First-principles data

According to DFT-PBE, Mg2Zn2TeSe3 (space group Fmm2) (-0.75% biaxial strain in the (001) plane) has a hole effective mass mh* harmonically averaged over directions of 0.359 mₑ, a strain energy per atom of 0.550 meV per atom and an average in-plane normal stress (+ tensile, − compressive) of -0.419 GPa.
Experiment gives MnAu2 (tetragonal, I4/mmm) at ambient pressure a saturation moment per atom of 1.13 μB (in a saturating field, field-induced ferromagnetic state, fields up to 300 kOe, pulsed-field magnetization). At the DFT-r2SCAN level, MnAu2 (space group #139) (at 15 GPa) shows a net spin moment of 1.4 μB per atom.
When KLuS2 (R-3m) at ambient pressure is measured, the highest zone-centre phonon is 287 cm⁻¹ (single crystal, 300 K, Raman). At the DFT-r2SCAN level, KLuS2 (space group #166) (at 0.5 GPa) (remark: without LO-TO splitting) shows a highest phonon wavenumber at q = 0 (without LO–TO splitting) of 289 1/cm.
At the DFT-PBE level, Mn2AlO4 (space group Imma) (+0.5% biaxial strain in the (001) plane) shows a calculated electronic band gap of 0.0 eV.
At the DFT-r2SCAN level, Ta2O5 (space group #59) (+0.75% biaxial strain in the (001) plane) (remark: doubtful: it includes the strain energy of another functional's geometry) shows a strain energy per atom of 0.569 meV per atom.
At the PET-OMAD-S (machine-learned potential) level, In2SbBi (space group #160) (-1.6% biaxial strain in the (0001) plane) shows a strain energy per atom of 4.213 meV per atom and an average in-plane normal stress (+ tensile, − compressive) of -1.212 GPa.
According to DFT-r2SCAN, MnNbAs2 (space group #164) (-2% biaxial strain in the (0001) plane) has a D(E) averaged from about 0.2 eV below to about 0.2 eV above EF of 0.566 states/eV per atom, an average electron speed at the Fermi level of 3.641 10⁵ m/s, a spin polarization around the Fermi energy of -27.58 % and a max. atomic spin moment ms of 2.851 μ_B.
At the DFT-PBEsol level, HfSi3O8 (space group #160) shows a density of 2.731 g cm⁻³, an average nearest-neighbour interatomic distance of 1.639 Å, a lattice constant a of 5.440 Å, a c of 27.81 Å and an average nearest-neighbor distance at the 4-coordinate Hf site of 1.900 Å.
At the DFT (LDA) level, Zr4Fe6AlSb (space group #164) (no spin) shows a D(E) averaged from about 0.4 eV below to about 0.4 eV above EF of 1.372 states/eV per atom and an energy relative to the ferromagnetically initialized state of 86.09 meV per Fe atom.
At the rev-vdW-DF2 level, ordered WS0.75Se0.5Te0.75 (space group #6) (+3% biaxial strain in the (001) plane) shows a volume of 23 Å3/atom.
In the lab, YFeO3 (Pnma) shows a band gap of 2.6 eV. According to DFT (LDA), YFeO3 (space group #167) has a calculated electronic band gap of 0.0 eV.
At the DFT-PBE level, TaW3 (space group #10) shows a lattice constant a of 2.786 Å, a b-axis lattice constant of 4.540 Å, a c of 5.324 Å, a density of 18.35 g cm⁻³, an average nearest-neighbour interatomic distance of 2.774 Å and a conventional unit cell angle β of 100.2 deg.
According to LAK, InBN2 (space group #156) has a calculated electronic band gap of 1.3 eV.
At the PET-OMat-S (machine-learned potential) level, a sheet of WPI (on the lattice of WPBr) (remark: without LO-TO splitting) shows a highest phonon wavenumber at q = 0 (without LO–TO splitting) of 324 1/cm.
At the LDA (VWN) level, InWO3 (space group #221) (started as R3c) (remark: doubtful: it includes the strain energy of another functional's geometry) shows an energy relative to the Pm-3m phase of -1.78 meV per atom.
At the PET-OMAD-S (machine-learned potential) level, TaMo3C4 (space group Cmmm) shows an isotropic shear modulus μ (Hill approximation) of 136.2 GPa and an aggregate Young's modulus Y (VRH) of 358.4 GPa.